Simulation summary

Within PBEsol, TaNbCo4 (P63mc) (spins alternating (11-20) planes) is found to have a volume of 12.2 Å³ per atom.
Within PBEsol, Pd6CoFe (P4/mmm) (at 5 GPa) is found to have a volume of 13.5 Å³ per atom.
Within HSE06, Cu8CaBaAs4 (C2/m) is found to have a theoretical band gap of 0.00 eV.
Within r²SCAN+D4, C30H36Br2N2O4 (P-1) (at 1 GPa) (remark: doubtful: the cell isn't fully relaxed) is found to have an electron effective mass of 3.13 electron masses.
Within r2SCAN, AgCaAsS4 (I-4) (remark: doubtful: two programs disagree under PBEsol) is found to have an electron effective mass of 2.63 electron masses.
Within PBEsol, Co2ZrMg (Fm-3m) (+4.5% biaxial strain in the (110) plane) is found to have a density of states within about 0.2 eV of the Fermi level of 0.468 states/eV per atom, a mean Fermi velocity of 3.233 10⁵ m/s, an energy relative to the unstrained cell of 40.15 meV/atom and a mean in-plane stress, positive in tension of 9.292 GPa.
Au8Fe3 (C2/m) was studied in AM05 (remark: doubtful: it includes the strain energy of another functional's geometry), where its formation energy equals 0.16 eV per atom.
Cu2AgCl4 (P-42m) (at 1 GPa) was studied in r2SCAN, where its change in volume equals -3.642 %.
SnLa4AsTe2 (P2/m) was studied in PBEsol, where its volume equals 32.1 Å³ per atom.
Within r2SCAN, SrKGeO3F (P-6m2) (remark: doubtful) is found to have a hole mass (harmonic mean over directions) of 1.608 m_e.
Within MS2, rock salt mercury monoxide (Fm-3m) is found to have a volume of 14.4 Å³ per atom. When HgO (Imm2) is measured, the volume is 16.13 Å³/atom (diffraction).
ordered Ba0.25Sr0.75O2 (Pmm2) was studied in GW (G₀W₀@PBEsol), where its onset of strong absorption (10 per μm) equals 6.757 eV, its reflectance at 589 nm equals 5.588 %, its refractive index at 589 nm equals 1.619, its extinction coefficient at 589 nm equals 0.000, its refractive index at 193 nm equals 1.795 and its extinction coefficient at 193 nm equals 0.120.
Within SevenNet-0 (machine-learned potential), MoMn2 (P6_3/mmc) is found to have a formation energy of -0.12 eV per atom.
Within rVV10, C6H8Al2O4 (P-1) (+1% uniaxial strain along [001]) is found to have a longest distance from H to its first shell of neighbours of 1.097 Å and a mean transverse strain of -0.350 %.
Within HSE06, VZrTiTe6 (Cm) (+0.8% biaxial strain in the (001) plane) is found to have a density of states within about 0.2 eV of the Fermi level of 0.186 states/eV per atom, a spin polarisation near the Fermi level of 8.30 % and a largest spin moment on one atom of 1.981 μB.
Ga3AlSi4O14 (P1) was studied in r2SCAN, where its electron effective mass equals 0.42 electron masses.
C16H4Cl4N4 (P-1) (at 0.5 GPa) was studied in HSE06+D3, where its theoretical band gap equals 2.33 eV.
Within BEEF-vdW, Si3Ge6C (R3m) (+2% uniaxial strain along [0001]) is found to have a density of states within about 0.2 eV of the Fermi level of 0.057 states/eV per atom.
Rb5CuBiP (R3m) was studied in SevenNet-l3i5 (machine-learned potential), where its lowest optical phonon at the zone centre (negative if imaginary) equals 36.46 cm⁻¹.
LiInO2 (P6_3/mmc) was studied in AM05, where its formation energy equals -1.63 eV per atom.
Within r2SCAN, Zr3P4 (I-43d) is found to have a formation energy of -1.23 eV per atom.
Re2MoB4 (Immm) was studied in PET-OMat-S (machine-learned potential), where its shear modulus (Hill average) equals 161.8 GPa, its Young's modulus (Hill average) equals 416.3 GPa, its Poisson's ratio (Hill average) equals 0.286, its longitudinal speed of sound in a polycrystal equals 6.533 km/s, its transverse speed of sound in a polycrystal equals 3.575 km/s and its elastic Debye temperature equals 558.7 K.
UIrAl (P-62m) was studied in HISS, where its density of states within about 0.2 eV of the Fermi level equals 0.423 states/eV per atom, its spin polarisation near the Fermi level equals 9.14 % and its largest spin moment on one atom equals 1.954 μB. Experimentally, it has an ordered moment of 0.93 μB (for U, give or take 0.1, at a low temperature, by neutron diffraction, on a single crystal).
AlNaSiO4 (C2) was studied in r2SCAN, where its volume equals 13.3 Å³ per atom. In the lab, AlNaSiO4 (P32) shows a volume of 13.44 Å³/atom (300 K, diffraction).
GaZnTi2 (P4/mmm) was studied in rSCAN, where its formation energy equals -0.40 eV per atom.
Within MACE-MPA-0 (machine-learned potential), Cr2V5Ti (I4/mmm) is found to have an elastic constant C44 of 34.95 GPa, a Poisson's ratio (Hill average) of 0.382, a longitudinal speed of sound in a polycrystal of 6.273 km/s, a transverse speed of sound in a polycrystal of 2.742 km/s and an elastic Debye temperature of 389.9 K.
Pt2Co (I4/mmm) (on the lattice of CoCu2) was studied in WC, where its magnetic moment equals 0.69 μB per atom.
Within rev-vdW-DF2, Au2CO3 (P2_1/m) is found to have a lattice constant a of 3.045 Å, a lattice constant b of 9.383 Å, a lattice constant c of 5.731 Å, a density of 9.299 g/cm³, a mean distance to the nearest neighbour of 1.569 Å and a β of the conventional cell of 98.09 °.
NbW2S2Se4 (P3m1) was studied in r²SCAN+D3(BJ), where its formation energy equals -0.83 eV per atom.
Within MACE-MPA-0 (machine-learned potential), Ru2N (I41/amd) is found to have a formation energy of 0.55 eV per atom.
Within PET-OMat-S (machine-learned potential), Cu2Ag2Pd3 (C2/m) is found to have a formation energy of -0.06 eV per atom.
HgZnBeSe3 (Cm) was studied in PBEsol, where its volume equals 22.2 Å³ per atom.